Calculated properties

At the PBEsol level, Ti3Ru2Al (P4/mmm) shows a second-order elastic constant C33 of 190.6 GPa, a second-order elastic constant C44 of 101.7 GPa, a Drude plasma energy ħω_p averaged over directions of 2.797 eV, an intraband plasma energy for polarisation parallel to the basal plane of 2.804 eV, a Drude plasma energy ħω_p along the c axis of 2.784 eV and an orientationally averaged ρλ figure of merit of 17.86 10⁻¹⁶ Ω m². At the PBE level, TiNbMoRu (F-43m) shows a DOS near EF (about ±0.2 eV) of 0.782 states/eV per atom and an average vF of 3.951 10⁵ m/s. According to PET-OMat-S (machine-learned potential), TiWN (P3m1) has a formation energy per atom of -0.81 eV per atom. At the r2SCAN level, Mg2Ni3P (R-3m) shows an out-of-plane (c-axis) ρλ product of 6.008 10⁻¹⁶ Ω m². According to LDA, zinc-blende GaP (F-43m) (at 8 GPa) has a volume per atom of 18.7 Å³/atom. Experiment gives GaP (F-43m) at ambient pressure a volume of 20.24 Å³/atom (diffraction). At the r2SCAN level, TaMo3 (P4/mmm) (on the lattice of WMo3) (remark: doubtful) shows a DOS near EF (about ±0.2 eV) of 0.477 states/eV per atom and an average vF of 7.191 10⁵ m/s. At the r2SCAN level, Nb3WAl2C2 (P3m1) (remark: without LO-TO splitting) shows an ω_max(Γ) of 647 cm-1. According to PBE, Na2PdH2 (I4/mmm) has a DOS near EF (about ±0.2 eV) of 0.081 states/eV per atom, a Drude plasma energy ħω_p averaged over directions of 2.112 eV, an intraband plasma energy for polarisation parallel to the basal plane of 2.546 eV, a Drude plasma energy ħω_p along the c axis of 0.652 eV, an orientationally averaged ρλ figure of merit of 62.36 10⁻¹⁶ Ω m² and a ρ0λ within the basal plane of 43.05 10⁻¹⁶ Ω m². At the PET-MAD-S 1.6 (machine-learned potential) level, SiRuGe (P4/nmm) shows a min. optical phonon freq. at Γ (imag. as negative) of 102.6 cm-1. According to PBE, Ti2NbCN2 (I4/mmm) has a DOS near EF (about ±0.2 eV) of 0.360 states/eV per atom. According to WC, CaCN2 (R-3m) (+1.5% biaxial strain in the (0001) plane) (remark: without LO-TO splitting) has an ω_max(Γ) of 2048 cm-1. When unstrained CaCN2 (R-3m) is measured, the highest zone-centre phonon is 2031 cm⁻¹ (powder, IR absorption). According to LDA, InAl2N3 (I-4m2) has a volume per atom of 11.6 Å³/atom. At the LDA level, epsilon-ZrH2 (I4/mmm) shows a bulk modulus B0 of 147 GPa. Experiment gives ZrH2 (I4/mmm) a bulk modulus of 125 GPa. At the LDA level, In2AlP3 (P3m1) shows a volume per atom of 23.1 Å³/atom. At the PW91 level, α-Sc (at 1.5 GPa) shows a DOS near EF (about ±0.2 eV) of 1.949 states/eV per atom and an average vF of 2.342 10⁵ m/s. At the PBEsol level, BeZn2S3 (P3m1) (+1% biaxial strain in the (10-10) plane) shows a volume per atom of 17.8 Å³/atom.